First-principles data

## Cd<sub>3</sub>Sb<sub>2</sub>S<sub>4</sub>Br<sub>4</sub> (No. 12)
r2SCAN+D4 results
mean atomic volume: 26.8 Å³/atom

## Ru<sub>3</sub>RhB<sub>6</sub> (ruthenium rhodium boride) (No. 187)
DFT (r2SCAN) results
mean atomic volume: 9.4 Å³/atom

## Li2HgIn2 (I4/mmm)
r2SCAN+rVV10 results
mean atomic volume: 19.8 Å³/atom

## Li<sub>6</sub>AsN (No. 166)
DFT (PBEsol) results
mean atomic volume: 15.0 Å³/atom

## CaHfH<sub>4</sub> (calcium hafnium hydride) (No. 166)
DFT (r2SCAN) results
mean atomic volume: 10.2 Å³/atom

## C15 LaRu<sub>2</sub>
r2SCAN+rVV10 results
mean atomic volume: 18.6 Å³/atom
expt.: volume 19.05 Å³/atom (diffraction)

## Cs-Au-Hg compound Cs<sub>2</sub>Au<sub>3</sub>Hg (No. 51)
r2SCAN+rVV10 results
mean atomic volume: 30.4 Å³/atom

## ordered Ga<sub>0.5</sub>Al<sub>0.5</sub>Br<sub>2</sub> (No. 88)
r2SCAN+D4 results
mean atomic volume: 31.0 Å³/atom